Simulation summary

We ran r2SCAN meta-GGA on Cd2OS (P3m1) (at 1.5 GPa) and found that its atomic volume is 20.1 Å3/atom.

When Na2Al2SSe3 (C2) is calculated with r2SCAN meta-GGA (remark: without LO-TO splitting), the highest Γ-point phonon frequency is 429 cm-1.

We ran GGA-PBEsol on Nd3BaN (Pm-3m) and found that its density of states N(E) averaged over approximately EF ± 0.2 eV is 4.531 states/eV per atom, its spin polarization near the Fermi level is 73.51 % and its maximum atom-resolved spin moment is 3.222 Bohr magnetons.

We ran HSE06 hybrid DFT on PdSi2 (Fm-3m) and found that its enthalpy of formation is -0.23 eV per atom.

When rhombohedral ZnIn2S4 (R3m) is calculated with vdW-DF-cx, the calculated band-gap energy is 0.34 eV. As measured, ZnIn2S4 (R3m) has a band gap of 2.86 eV (single crystal, optical absorption at room temperature).

We ran vdW-DF2 on BaSrAu2P2 (P-3m1) and found that its atomic volume is 27.1 Å3/atom.

When SnBi4S7 (P-3m1) (-1.2% strain applied along the [11-20] axis) is calculated with r2SCAN+rVV10, the unit-cell edge length a is 4.025 angstrom, the unit-cell parameter c is 22.17 angstrom, the theoretical density is 6.344 g/cm3, the mean nearest-neighbour distance is 2.777 angstrom, the smallest first-neighbour distance of sulfur is 2.715 angstrom and the maximum distance from S to its first-shell neighbors is 2.987 angstrom.

We ran r2SCAN meta-GGA on Ti3Ir2AgGaAl2 (Amm2) and found that its density of states N(E) averaged over approximately EF ± 0.2 eV is 0.458 states/eV per atom.